Br2FrK in R-3m by TPSS -> volume per atom 45.9 Å³ per atom
Br6GaGeRb in P312 by SCAN+rVV10 -> volume per atom 34.2 Å³ per atom
Sc2Ge in P4/nmm by DFT-PBEsol -> stiffness matrix element C33 209.1 GPa, stiffness matrix element C44 54.83 GPa, direction-averaged ωp 2.446 eV, bare in-plane plasma frequency ωp,ab 2.579 eV, Drude ħω_p (c-axis component) 2.158 eV, product of resistivity and electron mean free path, averaged over directions 20.59 10⁻¹⁶ Ω m²
zinc oxide in P63mc, +1% biaxial (11-20) strain at constant perpendicular cell length by hybrid DFT (HSE06) -> calculated VBM–CBM gap 2.34 eV [experiment: unstrained ZnO (phase not stated): band gap = 3.4 eV (Zn-excess phosphor)]
Al2BNdOs2 in P4/mmm by PET-OMat-S (machine-learned potential) -> polycrystalline shear modulus in the Voigt-Reuss-Hill approximation 97.25 GPa, VRH-averaged elastic modulus E 239.5 GPa, stiffness matrix element C11 371.9 GPa, stiffness matrix element C12 76.02 GPa, stiffness matrix element C13 53.46 GPa, stiffness matrix element C33 253.7 GPa
fluorite-type CoSi2 in Fm-3m, +1% biaxial strain in the (001) plane by DFT (r2SCAN) -> volume per atom 12.6 Å³ per atom [experiment: unstrained CoSi2 (Fm-3m): volume = 12.87 Å³/atom (diffraction)]
SSc2 in P-3m1, under uniaxial strain of +3.6% in the [1-100] direction, other dimensions fixed by hybrid DFT (HSE06) -> calculated VBM–CBM gap 0.00 eV
GeTiO4 in C2221 by HSE03 -> calculated lowest direct bandgap 5.998 eV
lanthanum lutetium oxide in P63/mmc by DFT (r2SCAN) -> E_f -3.75 eV atom⁻¹
HfS2Se4TiZr in Cm by rVV10 (remark: doubtful: the cell and its end members may not have kept one structure) -> energy of mixing ΔE_mix (reference states: Hf2TiS2Se4 and Zr2TiS2Se4, both in space group C2/m) 0.036 meV atom⁻¹
niobium monoxide in Pm-3m, under uniaxial strain of +1% in the [111] direction, other dimensions fixed by LAK -> electronic DOS in a window of about ±0.2 eV centered on the Fermi energy 0.336 states/eV per atom, elastic strain energy 0.224 meV atom⁻¹, σ (uniaxial, tension positive) 3.754 GPa
Sc2Te3 in R-3c by AM05 -> harmonic mean of the directional hole effective masses 0.149 mₑ
Li3S3SeV in R3m by DFT-PBEsol -> highest Γ-point phonon frequency of the simulation cell 520.5 cm^-1
HfMgZn in P4/nmm by MACE-MPA-0 (machine-learned potential) (remark: doubtful: it relaxed to a cell whose proportions differ from the given one's by over 8%) -> lowest optical phonon frequency at Γ (imaginary shown as negative) 76.60 cm^-1
SrAgO2 in P4/mmm, +0.8% uniaxial strain along [001] by DFT-PBEsol -> volume per atom 14.6 Å³ per atom
RaTe3 in P-421m by DFT-PBEsol (remark: doubtful) -> total (electronic + ionic) dielectric constant 53.3
C2GeSi11 in R3m, [0001] axis strained uniaxially by -2.4% by hybrid DFT (HSE06) -> calculated VBM–CBM gap 0.00 eV
Al4In2P3Sb3 in P3m1 by hybrid DFT (HSE06) (remark: doubtful: it includes the strain energy of another functional's geometry) -> E_f -0.35 eV atom⁻¹
Dy2Ni2Te in P-6m2 by hybrid DFT (HSE06) -> electronic DOS in a window of about ±0.2 eV centered on the Fermi energy 0.328 states/eV per atom, spin polarisation in the vicinity of the Fermi level 40.81 %, maximum local spin moment 5.077 Bohr magnetons
Al5P4Sb in I-4 by BEEF-vdW (remark: doubtful) -> electron band mass 0.34 mₑ
BaSr3Zn2 in P4mm, [001] axis strained uniaxially by +1% by r²SCAN+SOC -> electronic DOS in a window of about ±0.2 eV centered on the Fermi energy 0.821 states/eV per atom, elastic strain energy 0.402 meV atom⁻¹, σ (uniaxial, tension positive) 0.305 GPa
In3Te2W in I4/mmm by DFT-PBEsol -> volume per atom 27.2 Å³ per atom
NV2W in C2/m by mBEEF (remark: doubtful: it includes the strain energy of another functional's geometry) -> E_f -0.56 eV atom⁻¹
CaISeTl in R3m by DFT (r2SCAN) -> orientationally averaged electronic relative permittivity εr,∞ 5.222, n∞ (orientational average) 2.285, birefringence Δn (ne − no) 0.052